{"formula": "pyrochlore O₇Pt₂Y₂", "xc": "HSE06 hybrid DFT", "calculated least direct gap [eV]": 3.61}
{"formula": "orthorhombic Cu₂Sc₂O₅ (copper scandium oxide)", "sg": "Pna2₁, no. 33", "xc": "HSE06 hybrid DFT", "calculated least direct gap [eV]": 3.54, "density [g/cm³]": 4.88, "energy above competing phases [meV/atom]": 16}
{"formula": "orthorhombic NaPbScO₄ (sodium lead scandium oxide)", "sg": "Pmc2₁, no. 26", "xc": "HSE06 hybrid DFT", "calculated least direct gap [eV]": 2.94}
{"formula": "orthorhombic Cu₂MgS₄Si", "sg": "Pmn2₁, no. 31", "xc": "HSE06 hybrid DFT", "calculated least direct gap [eV]": 3.06, "density [g/cm³]": 3.37, "energy above competing phases [meV/atom]": -26, "experiment": "band gap 3.2 eV (powder, UV/Vis/NIR diffuse reflectance), density 3.392 g/cm³ (orthorhombic, from X-ray cell)"}
{"formula": "cubic ZrAgIn intermetallic", "sg": "F4̄3m, no. 216", "xc": "HSE06 hybrid DFT", "calculated least direct gap [eV]": 0.26}
{"formula": "monoclinic P₂Se₂Te", "sg": "C2/m, no. 12", "xc": "HSE06 hybrid DFT", "calculated least direct gap [eV]": 1.21}
{"formula": "Mg8V5O16", "sg": "P1", "xc": "HSE06 hybrid DFT", "calculated least direct gap [eV]": 1.47}
{"formula": "tetragonal Ba₆HORb₂Sb₅", "sg": "I4/mcm, no. 140", "xc": "HSE06 hybrid DFT", "calculated least direct gap [eV]": 1.62}
{"formula": "triclinic AgPbF₆ (silver lead fluoride)", "sg": "P1̄, no. 2", "xc": "HSE06 hybrid DFT", "calculated least direct gap [eV]": 2.63}
{"formula": "AuSe", "sg": "C2/m", "xc": "r2SCAN meta-GGA", "calculated least direct gap [eV]": 1.21}
{"formula": "rhombohedral Zn₂GaCr₃Se₈ (zinc gallium chromium selenide)", "sg": "R3̄m, no. 166", "xc": "HSE06 hybrid DFT", "calculated least direct gap [eV]": 1.27, "density [g/cm³]": 5.53, "energy above competing phases [meV/atom]": 36}
{"formula": "rhombohedral LiPrS₂ (lithium praseodymium sulfide)", "sg": "R3̄m, no. 166", "xc": "HSE06 hybrid DFT", "remark": "4f levels left out", "calculated least direct gap [eV]": 3.45, "calculated band gap with spin-orbit coupling [eV]": 2.58}
{"formula": "orthorhombic BiGaO₃ (bismuth gallium oxide)", "sg": "Pcca, no. 54", "xc": "HSE06 hybrid DFT", "calculated least direct gap [eV]": 3.17}
{"formula": "rhombohedral Al₆C₃N₂", "sg": "R3̄m, no. 166", "xc": "HSE06 hybrid DFT", "calculated least direct gap [eV]": 1.27}
{"formula": "rhombohedral AlO₃Sb", "sg": "R3̄, no. 148", "xc": "HSE06 hybrid DFT", "calculated least direct gap [eV]": 4.74}
{"formula": "cubic Na₂LiAlH₆ (sodium lithium aluminum hydride)", "sg": "Fm3̄m, no. 225", "xc": "HSE06 hybrid DFT", "calculated least direct gap [eV]": 3.90}
{"formula": "monoclinic As₂SeTe₂", "sg": "P2₁/c, no. 14", "xc": "HSE06 hybrid DFT", "calculated least direct gap [eV]": 1.80}
{"formula": "tetragonal TlAg₂GaSe₄ (thallium silver gallium selenide)", "sg": "I4̄, no. 82", "xc": "HSE06+D3", "calculated least direct gap [eV]": 0.75, "calculated band gap with spin-orbit coupling [eV]": 0.68, "density [g/cm³]": 6.46, "energy above competing phases [meV/atom]": 20}
{"formula": "hexagonal GaN", "xc": "HSE06 hybrid DFT", "calculated least direct gap [eV]": 3.20, "calculated band gap with spin-orbit coupling [eV]": 3.19, "experiment": "band gap 3.42 eV (wurtzite), band gap 3.45 eV (hexagonal)"}
{"formula": "BiAlS2", "sg": "P21", "xc": "HSE06 hybrid DFT", "calculated least direct gap [eV]": 0.91}
{"formula": "cubic NaMgAs (sodium magnesium arsenide)", "sg": "F4̄3m, no. 216", "xc": "HSE06 hybrid DFT", "calculated least direct gap [eV]": 1.69}
{"formula": "rhombohedral CMgN₂", "sg": "R3̄m, no. 166", "xc": "HSE06 hybrid DFT", "calculated least direct gap [eV]": 5.90}
{"formula": "monoclinic Rb₂S₄Te", "sg": "C2/m, no. 12", "xc": "HSE06 hybrid DFT", "calculated least direct gap [eV]": 2.46}
{"formula": "HfZr2N4", "sg": "Pnma", "xc": "HSE06 hybrid DFT", "calculated least direct gap [eV]": 2.02, "density [g/cm³]": 8.12, "energy above competing phases [meV/atom]": -4}